First-principles data

Crystal & Space group & System & Functional & Remark & V/N [Å^3/atom] & experimental value \\
\hline
O1 Se2 V1 Y1 & C2/m, no. 12 & at 2.5 GPa & r2SCAN+D3(BJ) & - & 17.2 & - \\
CaHN & Ama2 & - & PBEsol+D3(BJ) & - & 10.3 & - \\
P2 Se1 & P21/m, no. 11 & +0.75% biaxial strain in the (001) plane & rVV10 & - & 22.6 & - \\
Ga2 Mg1 Se2 Te2 & C2, no. 5 & -1% biaxial strain in the (100) plane & BEEF-vdW & - & 30.0 & - \\
rutile HfO2 & P42/mnm & - & PET-MAD-S 1.6 (machine-learned potential) & - & 12.5 & HfO2 (P21/c): volume = 11.53 Å³/atom (diffraction) \\
Pt1 Ru5 & P-62m, no. 189 & - & LDA & - & 13.3 & - \\
Au1 Ba1 Sn1 & P63/mmc, no. 194 & -0.75% biaxial strain in the (11-20) plane & PET-MAD-S 1.6 (machine-learned potential) & - & 31.4 & - \\
F4 Fe1 Li1 & Cmmm, no. 65 & +0.8% uniaxial strain along [100] & r2SCAN+rVV10 & - & 10.6 & - \\
Ti2RuPdGa2 & P-6m2 & at 12 GPa & MACE-MPA-0 (machine-learned potential) & - & 14.1 & - \\
Br6 Mg2 Sr1 & P-62m, no. 189 & - & AM05 & - & 26.8 & - \\
Al3 Nb1 & P4/mmm, no. 123 & - & LDA & - & 16.0 & - \\
ordered Mg0.75Cd0.25O & P-6m2, no. 187 & - & SevenNet-0 (machine-learned potential) & - & 12.8 & - \\
O3 Sr1 Ti1 & P21/m, no. 11 & +1.5% uniaxial strain along [001] & r2SCAN & - & 16.5 & unstrained O3 Sr1 Ti1 (Pm-3m): volume = 11.91 Å³/atom (diffraction) \\
C1 Fe2 & I4/mcm, no. 140 & - & HSE06 & doubtful & 9.4 & - \\
La2 Na1 O3 S3 Ta1 & Pc, no. 7 & - & MACE-MPA-0+D3(BJ) (machine-learned potential) & - & 18.9 & - \\
Li5AgCu4 & Cmmm & -1.5% uniaxial strain along [100] & MACE-MPA-0 (machine-learned potential) & - & 14.2 & - \\